Simulation summary

When BSiU2 in Pmn2_1 is calculated with DFT-r2SCAN, the calculated band gap is 0.0 eV. When O4TiZr in P2/c is calculated with DFT-r2SCAN, the ρ is 5.30 g/cm3 and the E_coh per atom is 7.15 eV atom⁻¹. In experiments on O4TiZr (orthorhombic, Pbcn), the density is 5.15 g/cm³ (theoretical density from unit cell). We ran DFT-r2SCAN on C2N3TaTi4 in R-3m and found that its formation energy per atom is -1.5 eV atom⁻¹. When IrSSi in P2_1/c is calculated with DFT-HSE06, the calculated band gap is 0.5 eV. We ran r²SCAN+rVV10 on BeMg4Os2 in I4/mmm and found that its formation energy per atom is 0.4 eV atom⁻¹. We ran r²SCAN+rVV10 on BiLa3Se3 in P4/nmm and found that its ρ is 7.09 g/cm3, its formation energy ΔEcp relative to the most competing phases is 52 meV per atom, its E_coh per atom is 5.34 eV atom⁻¹ and its density of states at the Fermi energy is 0.52 per eV per atom. We ran DFT-r2SCAN on MnNiP in P4/nmm and found that its magnetic moment per atom is 0.0 μB per atom. We ran DFT-r2SCAN on CaEu4N3 in R3m and found that its formation energy per atom is -1.0 eV atom⁻¹. We ran DFT-r2SCAN on NbO6Rb2Ta in Pmm2 and found that its shear modulus G is 34 GPa and its modulus of elasticity in tension is 86 GPa. When LaPt2Sn2 in P2_1/m is calculated with DFT-r2SCAN, the ρ is 11.17 g/cm3, the formation energy ΔEcp relative to the most competing phases is -36 meV per atom, the E_coh per atom is 5.35 eV atom⁻¹ and the density of states at the Fermi energy is 0.49 per eV per atom. We ran DFT-PBE on CsNi2PdS4 in Cmmm and found that its ρ is 3.90 g/cm3, its formation energy ΔEcp relative to the most competing phases is 17 meV per atom and its E_coh per atom is 3.86 eV atom⁻¹. We ran DFT-PBE on GeSe2Sn in R3m and found that its V/N is 26 Å3/atom. We ran DFT-r2SCAN on Ir2NaP2 in P3_121 and found that its magnetic moment per atom is 0.0 μB per atom. We ran DFT-r2SCAN on Li2CaCr2O8 in P-3 and found that its formation energy per atom is -2.3 eV atom⁻¹. When CH3B3O3 in I2_12_12_1 is calculated with DFT-PBE, the calculated band gap is 5.2 eV. When Co(OH)3 in R3c is calculated with r²SCAN+U+rVV10, the V/N is 6 Å3/atom. We ran r²SCAN+U+rVV10 on Br9Cs3Ti2 in P6_3/mmc and found that its maximum altermagnetic splitting ΔE_max is 0.00 eV, its mean altermagnetic spin-splitting energy ⟨ΔE⟩ is 0.000 eV and its energy of the lowest non-altermagnetic order relative to the lowest altermagnetic order is 0.1 meV per magnetic atom. When AlRu2Sc in Fm-3m is calculated with DFT-r2SCAN, the shear modulus G is 74 GPa and the modulus of elasticity in tension is 196 GPa. When Gd2PtTl in P4/mmm is calculated with DFT-r2SCAN, the highest magnetic moment on any atom is 7.25 μ_B, the magnetisation μ0M is 1.27 T and the magnitude of the spin polarization at the Fermi level is 12 %. We ran r²SCANh on LuBeTaO5 in C2/c and found that its magnetic moment per atom is 0.0 μB per atom. When BeH3K in Pnma (temperature: 300) is calculated with PET-OMAD, anharmonic (SCPH), at 300 K (on a structure that the potential relaxed and DFT didn't), the SCPH atomic volume at room temperature using a machine learning interatomic potential is 13.66 Å3/atom. Experimentally, BeH3K (P21/c) has a volume of 16.82 Å³/atom (diffraction). When CuMnO3 in P-1 is calculated with DFT-HSE06, the calculated band gap is 2.5 eV. We ran DFT-PBE on Fe3Sn in Pm-3m and found that its highest magnetic moment on any atom is 2.41 μ_B, its magnetisation μ0M is 1.47 T, its magnitude of the spin polarization at the Fermi level is 12 % and its energy by which FM order is favored over the best competing order is 116 meV per magnetic atom. In the lab, Fe3Sn (P63/mmc) shows an ordered moment of 2.27 μB (single crystal, for Fe, 2 K, SQUID saturation magnetisation per Fe) and a saturation magnetisation of 1.48 T (300 K). When Na3NCl6 in P-1 is calculated with DFT-HSE06, the calculated band gap is 4.3 eV.